Simulation summary

r²SCAN+rVV10 predicts that MgZn2Te3 (space group Cc) has an energy above the convex hull of 15 meV atom⁻¹, a cohesive energy (E_coh) of 2.80 eV per atom, a crystal density of 4.99 g cm⁻³ and a ΔEf with SOC of -0.675 eV per atom.
HSE06+SOC gives electrons in the conduction band of triclinic SbSeS5 (space group P1) a thermoelectric power at 300 K and a carrier density of 1e+18 cm⁻³ of -552 μV/K, a thermoelectric power at 300 K and a carrier density of 1e+19 cm⁻³ of -354 μV/K, a thermoelectric power at 300 K and a carrier density of 1e+20 cm⁻³ of -161 μV/K and a thermoelectric power at 300 K and a carrier density of 1e+21 cm⁻³ of -23 μV/K.
r²SCAN+SOC gives hole carriers in chalcopyrite LiGaTe2 (space group I-42d) a thermoelectric power at 900 K and a carrier density of 1e+18 cm⁻³ of 639 μV/K, a thermoelectric power at 900 K and a carrier density of 1e+19 cm⁻³ of 442 μV/K, a thermoelectric power at 900 K and a carrier density of 1e+20 cm⁻³ of 258 μV/K and a thermoelectric power at 900 K and a carrier density of 1e+21 cm⁻³ of 108 μV/K.
r2SCAN predicts that monoclinic CrOSe (space group C2/m) has an average on-site force constant of Cr of 235 N/m, an average on-site force constant of O of 186 N/m and an average on-site force constant of Se of 147 N/m.
r2SCAN predicts that tetragonal MgHfWO6 (space group P4_2nm) (600 K) has a lattice thermal conductivity (κl) along [100] of 3.2 W/mK, a κL,b of 3.2 W/mK and a κL,c of 2.9 W/mK.
r²SCAN+SOC gives electrons in the conduction band of hexagonal PrAuSn (space group P6_3mc) (remark: The undoped crystal's own electrons and holes change the coefficient by 10 μV/K or more up to 10²¹ per cm³ at 300 K, up to 10²¹ at 600 K and up to 10²¹ at 900 K, and the second set's often at heavier doping and lower temperature too. Those values hang on the overlap, and on giving electrons and holes the same relaxation time. r2SCAN can close a real gap. In the DFT code and without spin-orbit coupling, HSE06 gives these bands no gap) a thermoelectric power at 300 K and a carrier density of 1e+18 cm⁻³ of -19 μV/K, a thermoelectric power at 300 K and a carrier density of 1e+19 cm⁻³ of -20 μV/K, a thermoelectric power at 300 K and a carrier density of 1e+20 cm⁻³ of -26 μV/K and a thermoelectric power at 300 K and a carrier density of 1e+21 cm⁻³ of -42 μV/K.
r2SCAN predicts that tetragonal ordered Mg0.5Cd0.25Zn0.25S (space group I-42m) (remark: signs depend on the cell's orientation) has a Pockels tensor component r63 (electronic part) of 1.00 pm/V and a Pockels tensor component r41 (electronic part) of 1.03 pm/V.
HSE06+SOC predicts that electrons in the conduction band of monoclinic Cu2ZrSeS2 (space group C2/m) has a thermoelectric power at 600 K and a carrier density of 1e+18 cm⁻³ of -582 μV/K, a thermoelectric power at 600 K and a carrier density of 1e+19 cm⁻³ of -386 μV/K, a thermoelectric power at 600 K and a carrier density of 1e+20 cm⁻³ of -200 μV/K and a thermoelectric power at 600 K and a carrier density of 1e+21 cm⁻³ of -42 μV/K.
r2SCAN predicts that rhombohedral YNiAl4Ge2 (space group R-3m) has a phonon energy at which the cumulative resistivity at 77 K reaches 50% of its total of 20 meV.
r2SCAN gives half-Heusler MgNiSb (space group F-43m) a vibrational free energy at 50 K of 33 meV atom⁻¹, a vibrational free energy at 100 K of 30 meV atom⁻¹, a vibrational free energy at 200 K of 13 meV atom⁻¹, a vibrational free energy at 298 K of -15 meV atom⁻¹, a vibrational free energy at 600 K of -143 meV atom⁻¹ and a vibrational free energy at 1000 K of -372 meV atom⁻¹.
r²SCAN+SOC gives In2SiTe (space group I-42d) (remark: The undoped crystal's own electrons and holes change the coefficient by 10 μV/K or more up to 10¹⁸ per cm³ at 900 K, and the second set's often at heavier doping and lower temperature too. Those values hang on the gap, and on giving electrons and holes the same relaxation time. r2SCAN usually makes a gap too narrow. HSE06 gives these bands a gap of 0.98 eV) a Sa (undoped, 600 K) of -445 μV/K, a Sa (undoped, 900 K) of -316 μV/K, a Seebeck coefficient Sc of the undoped material at 600 K of -458 μV/K and a Seebeck coefficient Sc of the undoped material at 900 K of -319 μV/K.
Experimentally, NaNbO2 (P63/mmc) has a volume of 11.01 Å³/atom (diffraction). r2SCAN predicts that hexagonal NaNbO2 (space group P6_3/mmc) has a cell volume per atom of 10.9 A^3/atom.